Simulation summary

formula  space group  case  functional  remark  result  measured
BeTeO4  #82  [100], [001] shear strain component = +1.8%  r2SCAN  -  static k value 5.2  -
Cs2CuAsBr6  #123  -  PET-OMAD-S (machine-learned potential)  -  frequency of the lowest Γ-point optical mode (negative values denote imaginary frequencies) 38.04 1/cm  -
ZrTi3O8  #8  under biaxial strain of +2.4% in the (100) plane  PBE  -  conduction-band effective mass 2.55 mₑ  -
Sr2HfSnO6  P4/mmm  at 6 GPa  PET-OMat-S (machine-learned potential)  -  V/N 13.5 Å³ per atom  -
CaSi2  #225  -  LAK  -  density of states within about 0.2 eV of the Fermi energy 0.480 states/eV per atom; relative energy vs. the R-3m polymorph 1071 meV/atom  -
Pb4SSe2Te  #8  under biaxial strain of -0.75% in the (100) plane  PBEsol  -  calculated VBM–CBM gap 0.21 eV  -
W2GeSiO8  #82  -  PBEsol  -  density of states within about 0.4 eV of the Fermi energy 0.414 states/eV per atom  -
Ga2AsBi  #115  -  r2SCAN+D3(BJ)  doubtful: it includes the strain energy of another functional's geometry  formation energy from the elements -0.15 eV atom⁻¹  -
AuCuSn2  #51  [100], [001] shear strain component = +4.5%  PBE+D3  -  calculated VBM–CBM gap 0.00 eV  -
PbSe  #63  -  rev-vdW-DF2  -  lattice parameter a 4.282 Å; lattice parameter b 11.99 Å; lattice parameter c 4.472 Å; calculated density 8.280 g/cc; avg. NN distance rNN 2.846 Å; min. Se–1NN distance 2.846 Å  PbSe (clausthalite, Fm-3m): density = 8.269 g/cm³ (X-ray)
Fe2CoNi  #10  -  EAM (force field)  without LO-TO splitting  top zone-centre optical mode 306 1/cm  -
Na2CdSe2O6  #166  -  LDA  -  calculated density 4.447 g/cc; avg. NN distance rNN 1.876 Å; lattice parameter a 5.540 Å; lattice parameter c 17.38 Å; mean bond length between the Na site and its 9 nearest neighbours 2.754 Å  -
α-Zr  #194  under biaxial strain of +1.5% in the (10-10) plane  PBE  -  lattice parameter c 5.251 Å; calculated density 6.404 g/cc; avg. NN distance rNN 3.203 Å; min. Zr–1NN distance 3.203 Å; maximum first-shell Zr–neighbour separation r_max 3.271 Å; perpendicular strain ε⊥ along the (10-10) normal -1.311 %  unstrained Zr (hcp, P63/mmc): density = 6.49 g/cm³ (298 K); unstrained Zr (α, P63/mmc): a = 3.23, c = 5.14 Å
AuAlSe2  -  sheet  PBE0@PBE  -  calculated VBM–CBM gap 2.00 eV  -
NbWCrN3  P3m1  -  PBEsol  not the ground state; doubtful  density of states within about 0.2 eV of the Fermi energy 0.588 states/eV per atom  -
BaSnS2  #166  lattice fixed to that of PbSnS2  PET-OMat-S (machine-learned potential)  -  C44 56.11 GPa; Hill-averaged Poisson ratio 0.366; longitudinal sound speed in the polycrystalline material 4.693 km/s; vt (polycrystal) 2.160 km/s; θD from the mean sound velocity 244.5 K  unstrained BaSnS2 (monoclinic, P21/c): Debye temperature = 198 K (powder, calorimetric, heat capacity)
Ge5Si3  P3m1  -1.2% biaxial strain in the (0001) plane  r2SCAN  -  calculated VBM–CBM gap 0.30 eV  -
TiSiO4  Cmmm  on the lattice of GeSiO4  PBE  -  frequency of the lowest Γ-point optical mode (negative values denote imaginary frequencies) 131.5 1/cm  -
alpha-LiAlO2  #166  -  LDA  -  frequency of the lowest Γ-point optical mode (negative values denote imaginary frequencies) 266.0 1/cm; mean clamped-ion dielectric constant 3.084; isotropically averaged refractive index n(λ → ∞) 1.756; extraordinary minus ordinary refractive index -0.049  LiAlO2 (orthorhombic, Pna21): refractive index = 1.615 (at 589 nm, greatest principal value)
VTi2NiSi4  #6  -  PET-OMat-S (machine-learned potential)  -  bulk modulus 147 GPa  -
LiSr2Ge3  #58  -2% [010] uniaxial strain  PBEsol  -  density of states within about 0.4 eV of the Fermi energy 0.250 states/eV per atom; E(ε) − E(0) 2.493 meV/atom; applied uniaxial stress (σ > 0 for tension) -1.665 GPa  -
WMo  #40  under biaxial strain of -0.8% in the (010) plane  EAM (force field)  -  V/N 16.4 Å³ per atom  -
BiMnAl2O6  #146  -  PBE+U  -  magnetization M 0.40 μB per atom  -
stumpflite (PtSb)  -  under biaxial strain of -2% in the (11-20) plane  PBE  -  density of states within about 0.2 eV of the Fermi energy 0.445 states/eV per atom; E(ε) − E(0) 9.792 meV/atom; average of the two in-plane principal stresses (tension taken as positive) -3.768 GPa  -